Formula	Space group	experiment	Theory	Remark	Volume per atom [Å³ per atom]
Li3Ni3TeO8	R-3m, #166	-	SevenNet-0 (machine-learned potential)	-	10
mercury zinc oxide HgZn2O3	P3m1, #156	-	MACE-MPA-0 (machine-learned potential)	-	14
magnesium cadmium oxide Mg4Cd3O7	R-3m, #166	-	PBE	-	11
iron(II,III) oxide	Fd-3m, #227	volume 10.50 Å³/atom (diffraction)	PBEsol	not the ground state	9